{"formula": "In3Al2GaSe4Te2", "case": "2D sheet, uniaxially strained by +3% along a shortest lattice vector", "xc": "PBEsol", "in-plane strain perpendicular to the loading direction [%]": -0.785}
{"formula": "MnFeNi", "sg": "Cm", "xc": "MEAM (force field)", "V/N [Å³/atom]": 11.7}
{"formula": "α-quartz SiO2", "case": "+2% equibiaxial strain in (0001), other strain components zero", "xc": "non-SCC DFTB (tight binding)", "softest optical mode frequency at q = 0 (negative if unstable) [1/cm]": 96.38}
{"formula": "Mg3Sb2As2P2", "sg": "Cmm2", "xc": "revTPSS", "near-Fermi-level density of states (DOS, window half-width ≈ 0.2 eV) [states/eV per atom]": 0.250}
{"formula": "Ta2WCN2", "sg": "Pm, monoclinic", "case": "+3.6% [001] uniaxial strain", "xc": "r2SCAN", "a-axis lattice constant [Å]": 5.168, "unit-cell edge length b [Å]": 2.877, "c lattice constant [Å]": 5.424, "ρ [g/cm^3]": 14.03, "mean NN distance [Å]": 2.091, "minimum first-shell distance around W [Å]": 2.149}
{"formula": "IrSn4", "sg": "Ccce", "case": "-0.75% biaxial strain in the (001) plane", "xc": "PBE", "calculated bandgap energy [eV]": 0.00, "expt.": "unstrained IrSn4 (I41/acd): band gap = 0 eV (a metal, no gap)"}
{"formula": "infinite-layer CaCuO2", "xc": "PBEsol", "V/N [Å³/atom]": 11.6}
{"formula": "In2Os2O7", "sg": "Fd-3m, cubic", "xc": "r2SCAN", "magnetic moment per atom [μ_B/atom]": 0.36}
{"formula": "Hf2SnS6", "case": "sheet", "xc": "HSEsol", "calculated bandgap energy [eV]": 1.83}
{"formula": "SnZrTe4", "case": "2D sheet, isotropic in-plane strain of +1%", "xc": "PET-OMat-S (machine-learned potential)", "energy relative to the unstrained structure [meV/atom]": 1.351, "average in-plane stress (tensile positive) [N/m]": 0.435}
{"formula": "MgGeN2", "sg": "P3m1", "xc": "PBE+D3(BJ)", "formation energy per atom [eV atom⁻¹]": -0.56}
{"formula": "AuSn4", "sg": "Ccce, orthorhombic", "case": "+2.4% [001] uniaxial strain", "xc": "rSCAN", "near-Fermi-level density of states (DOS, window half-width ≈ 0.2 eV) [states/eV per atom]": 0.400}
{"formula": "Ta7Fe6", "sg": "R-3m, rhombohedral", "case": "-0.8% biaxial strain parallel to (0001)", "xc": "PBEsol", "a-axis lattice constant [Å]": 4.852, "c lattice constant [Å]": 26.81, "ρ [g/cm^3]": 14.60, "mean NN distance [Å]": 2.540, "minimum first-shell distance around Ta [Å]": 2.530, "first-shell Ta bond distance (max.) [Å]": 3.100}
{"formula": "CuInO2", "sg": "P3m1", "case": "+2% uniaxial strain along [0001]", "xc": "PBE+D3(BJ)", "V/N [Å³/atom]": 14.3, "expt.": "unstrained CuInO2 (R-3m): volume = 13.60 Å³/atom (diffraction)"}
{"formula": "LiNa2CuSe2", "sg": "P-6m2, hexagonal", "xc": "LDA", "calculated minimum direct band gap [eV]": 0.482}
{"formula": "ZnZr2NiIn", "sg": "Cmmm, orthorhombic", "case": "at p = 5 GPa", "xc": "PBE", "V/N [Å³/atom]": 17.7}